ZrRu<sub>2</sub>N (#129) by HSE06 (remark: doubtful) -> lowest optical phonon frequency at Γ (imaginary shown as negative) 95.66 1/cm
CaZn (#221) by TM -> D(E) averaged from about 0.2 eV below to about 0.2 eV above E<sub>F</sub> 0.664 states/eV per atom, Fermi-surface average of v<sub>F</sub> 6.416 10⁵ m/s
RbUO<sub>3</sub> (#221) by SevenNet-l3i5 (machine-learned potential) (remark: without LO-TO splitting) -> highest Γ-point phonon frequency 356 1/cm
BeZn2SSe2 (Imm2) by PET-OMAD-S (machine-learned potential) (remark: without LO-TO splitting) -> highest Γ-point phonon frequency 525 1/cm
Sn3Ge12Si (R3m) by vdW-DF (remark: doubtful: it includes the strain energy of another functional's geometry) -> ΔE<sub>f</sub> 0.11 eV per atom
MgZn2SSe2 (Imm2) by HSE06 -> calculated direct band gap 2.826 eV, G<sub>VRH</sub> 25.61 GPa, E<sub>VRH</sub> 67.40 GPa, Poisson's ratio (Voigt–Reuss–Hill average) 0.316, longitudinal sound velocity v<sub>l</sub> (polycrystalline) 4.791 km/s, transverse wave speed c<sub>T</sub> in a polycrystalline solid 2.486 km/s
MnSnSb<sub>2</sub>O<sub>8</sub> (#65) by r2SCAN (remark: not the ground state) -> net spin moment 0.41 μ_B/atom
ordered Pb<sub>2</sub>MgSe<sub>2.5</sub>Te<sub>0.5</sub> (#164), +2.4% biaxial strain in the (11-20) plane by r2SCAN -> cell volume per atom 28.2 A^3/atom
VFe<sub>2</sub>Al (#225), -0.5% biaxial strain in the (001) plane by r2SCAN -> calculated direct band gap 0.445 eV
Mn<sub>3</sub>FePd<sub>2</sub>Ni<sub>6</sub> (#25) by HSE06 (remark: doubtful: it includes the strain energy of another functional's geometry) -> ΔE<sub>f</sub> -0.25 eV per atom
Sb2SSeTe (C2/m) by vdW-DF2 -> ΔE<sub>f</sub> -0.25 eV per atom
Cs<sub>2</sub>PF<sub>6</sub> (#225) by r2SCAN -> longitudinal sound velocity v<sub>l</sub> (polycrystalline) 2.671 km/s, transverse wave speed c<sub>T</sub> in a polycrystalline solid 1.313 km/s, θ<sub>D</sub> from the mean sound velocity 161.7 K
PuGa (#139), +2.25% uniaxial strain along [110] by r2SCAN -> cell volume per atom 22.1 A^3/atom
Mn<sub>3</sub>Sn<sub>2</sub> (#62), +5.4% shear strain between [100] and [010] by BLYP -> D(E) averaged from about 0.4 eV below to about 0.4 eV above E<sub>F</sub> 0.910 states/eV per atom, spin polarization ratio near the Fermi energy -7.59 %, largest on-site spin moment 2.541 Bohr magnetons [experiment: unstrained Mn3Sn2 (Pnma): ordered moment 2.3 μB (powder, for Mn, neutron diffraction at low temperature)]
SrTi<sub>2</sub>HfO<sub>6</sub> (#123), at 4 GPa by optB88-vdW -> calculated electronic band gap 0.00 eV
CaAg<sub>6</sub>Ge<sub>2</sub> (#123), +2% biaxial strain in the (001) plane by HSE12s -> D(E) averaged from about 0.2 eV below to about 0.2 eV above E<sub>F</sub> 0.240 states/eV per atom, strain energy per atom 3.964 meV per atom, mean in-plane stress (negative in compression) 1.383 GPa